DFT results

According to DFT-PBE, a S dopant on a N site (site 4 of 4) in ordered Sc0.5In0.5N [P2/m, #10] (1 in 12) has a calculated largest gap near EF of 1.121 eV and a calculated E_gap (HOMO-LUMO) of 0.000 eV.
According to DFT-PBE, the (11-20) surface plane of Fe-Co-Ni compound FeCoNi [P3m1, #156] (8.0 Å film) has a calculated E_gap of 0.0 eV.
According to DFT-PBE, sodium molybdenum sulfide (NaMo3S3) [P6_3/m, #176] has a lattice parameter along the a axis of 8.523 Å and a unit cell dimension c of 4.432 Å.
At the DFT (r2SCAN) level, a Bi dopant on a Te site (site 6 of 6) in cadmium mercury telluride (CdHg5Te6) [P1, #1] (16.7% Bi) shows a lattice parameter along the a axis of 4.485 Å, a b of 8.134 Å, a unit cell dimension c of 11.39 Å, an average of the 4 shortest interatomic distances from the doping site of 3.002 Å and a relative variation of the volume per atom of -1.560 %.
At the DFT-PBE level, a N dopant on an O site (next to 1 W) in tungsten oxide (WO3) [P-42_1m, #113] (4.17% N) (remark: doubtful: the cell isn't fully relaxed) shows a net spin magnetic moment per cell of 1 μ_B and a maximum atom-resolved spin moment of 0.457 μ_B.
At the PBE+D3(BJ) level, a two-dimensional structure of ordered GaTe0.5Se0.5 [P3m1, #156] (2 layers) shows a calculated E_gap of 1.0 eV. In the lab, GaTe0.5Se0.5 (alloy, monoclinic, C2/m) shows a band gap of 1.8 eV (nanostructure, photoluminescence).
According to DFT-PBE, the (10-10) surface plane of hexagonal InN (15.5 Å film) has an average nearest-neighbor distance ⟨dNN⟩ of 2.143 Å, a vertical distance between the film's topmost and bottommost nuclei of 13.45 Å and a shortest interatomic distance of 2.060 Å.
At the DFT-PBEsol level, β-cristobalite O2Si [I-42d, #122] shows an atomic volume of 15 Å3/atom. In experiments on O2Si (P3221), the volume is 12.55 Å³/atom (diffraction).
At the DFT-PBE level, the Co-Pt-Ni compound CoPt3Ni2 [P4/mmm, #123] shows a magnetization M of 0.7 μ_B/atom.
According to PW91, the Pt-Au compound Pt3Au [Pm-3m, #221] has a D(E) averaged from about 0.4 eV below to about 0.4 eV above EF of 1.084 states/eV per atom and an alloy formation energy referenced to the Fm-3m phases of platinum and gold of 75.06 meV per atom.
According to DFT (LDA), ordered In0.5Ga0.5AlO3 [R3, #146] has a calculated largest gap near EF of 2.790 eV and a calculated E_gap (HOMO-LUMO) of 2.790 eV.
At the DFT-PBE level, the neutral N vacancy in cubic NZr (32-atom cell, N-rich) (remark: doubtful) shows a defect formation energy of 3.2 eV.
According to hybrid DFT (HSE06), a two-dimensional structure of ordered Sb2Se1.5Te1.5 [C2/m, #12] (1 layer) has an ionization potential (IP) of 5.3 eV.
According to PBE+D3(BJ), a neutral Ga self-interstitial in ordered GaTe0.5Se0.25S0.25 [P3m1, #156] (32-atom cell) has a calculated largest gap near EF of 0.281 eV and a calculated E_gap (HOMO-LUMO) of 0.000 eV.
At the PBEsol+U level, Gd2ThFe9 [R3m] shows a D(E) averaged from about 0.4 eV below to about 0.4 eV above EF of 1.166 states/eV per atom, a DOS spin polarization near EF of -23.97 % and a maximum atom-resolved spin moment of 6.792 μ_B.
According to PBE+D3(BJ), S2Te2VW [P-6m2, #187] has a heat of formation of -0.5 eV per atom.
According to DFT-PBE, the (110) surface plane of ordered Zr0.5Ti0.5Si2 [F222, #22] (8.6 Å film) has a specific surface energy of 2.0 J m⁻².
At the HSE06@PBE level, a two-dimensional structure of MoSeTe [R3m, #160] (2 layers) shows a calculated E_gap of 1.2 eV.
According to BLYP+D3(BJ), the (001) surface plane of tin sulfide (SnS2) [Fd-3m, #227] (7.9 Å film) (remark: doubtful: it includes the strain energy of another functional's geometry) has a specific surface energy of 0.6 J m⁻².
At the LAK level, the (11-20) surface plane of Al2AsBi [P3m1, #156] (8.6 Å film) shows an E_vac − E_CBM of 3.5 eV.
According to DFT-PBEsol, the (001) surface plane of scheelite-type CaF4Zn (8.2 Å film) has a calculated E_gap of 5.1 eV.
At the MS2 level, the (11-20) surface plane of ordered Al0.5Ga0.5P [P3m1, #156] (9.7 Å film) shows an ionization potential (IP) of 5.9 eV.
According to MACE-MPA-0 (machine-learned potential), the (010) surface of ScCu3In2O6 [C2/m] (4.9 Å film) has a specific surface energy of 0.9 J m⁻².
At the HSE06@PBE level, the (11-20) surface of Li2IrReO6 [R-3] (5.1 Å film) shows a calculated direct band gap of 1.749 eV.